Ba2RuTaO6 [P4/mmm] by PBEsol → theoretical density 8.259 g cm⁻³, average nearest-neighbor distance ⟨d_NN⟩ 2.145 Å, length of lattice vector a 4.043 Å, unit-cell parameter c 8.030 Å, mean bond length between the Ru site and its 6 nearest neighbours 2.033 Å
Mg6ZnO7 [R-3m], -0.8% uniaxial strain along [0001] by PBE → length of lattice vector a 3.018 Å, unit-cell parameter c 51.22 Å, theoretical density 3.986 g cm⁻³, average nearest-neighbor distance ⟨d_NN⟩ 2.122 Å, min. Mg–1NN distance 2.107 Å, longest Mg–X distance (X = first-shell neighbor) 2.125 Å
LuMnNi4In2 [R-3m] by PET-OMat-S (machine-learned potential) (remark: without LO-TO splitting) → highest Γ-point phonon frequency 216 cm⁻¹
polar orthorhombic HfO2 [Pca21] by r2SCAN → cell volume per atom 11.1 Å^3/atom [experimental value: HfO2 (P21/c): volume = 11.53 Å³/atom (diffraction)]
YBiIn2O6 [P-3m1], +1.5% biaxial strain in the (0001) plane by PBEsol → calculated E_g^dir 2.268 eV
Fe [I4/mmm] by PBE → cell volume per atom 10.8 Å^3/atom [experimental value: Fe (Im-3m): volume = 11.76 Å³/atom (298 K, diffraction)]
In2AlPSb2 [P3m1] by PBE → VRH shear modulus G 24.37 GPa, polycrystalline Young's modulus (Hill) 62.19 GPa, elastic tensor component C11 81.51 GPa, elastic tensor component C12 30.82 GPa, elastic tensor component C13 24.82 GPa, elastic tensor component C33 91.93 GPa
YGa2AlAs4 [Pm] by MACE-MPA-0 (machine-learned potential) → lowest ω_opt(Γ) (< 0 if imaginary) 13.84 cm⁻¹
ordered Hf0.5Ti0.5O2 [P-4m2], at 9 gigapascals by r2SCAN → length of lattice vector a 3.441 Å, unit-cell parameter c 5.044 Å, theoretical density 8.071 g cm⁻³, average nearest-neighbor distance ⟨d_NN⟩ 1.970 Å, min. Hf–1NN distance 1.993 Å, longest Hf–X distance (X = first-shell neighbor) 1.993 Å [experimental value: Hf0.5Ti0.5O2 (Pbcn) at ambient pressure: density = 7.21 g/cm³]
Ta2Mo2Co11Ni [Amm2] by MACE-MPA-0 (machine-learned potential) → VRH shear modulus G 105.8 GPa, polycrystalline Young's modulus (Hill) 275.4 GPa, ν_H 0.301, longitudinal sound velocity v_l (polycrystalline) 5.815 km/s, aggregate shear-wave velocity V_S 3.101 km/s, elastic Debye temperature θ_D 451.9 K
Li4MnF7 [F-43m] by r2SCAN (remark: doubtful: it includes the strain energy of another functional's geometry) → E_form -2.96 eV/atom
ordered CuIn0.5Ga0.5O2 [P-3m1] by PBEsol → electron effective mass 0.46 m₀
SrCr2P2O10 [Fddd] by PBE+U → magnetization M 0.27 μ_B/atom
HfZrO4 [R-3m] by PBEsol → electron effective mass 0.84 m₀
Ag2CuSn [Pm], +1.6% uniaxial strain along [010], other dimensions held by rev-vdW-DF2 → DOS within ~0.4 eV of E_F 0.262 states/eV per atom
Li2BC2 [I4/mmm] by PBE → length of lattice vector a 2.889 Å, unit-cell parameter c 11.76 Å, theoretical density 1.649 g cm⁻³, average nearest-neighbor distance ⟨d_NN⟩ 1.738 Å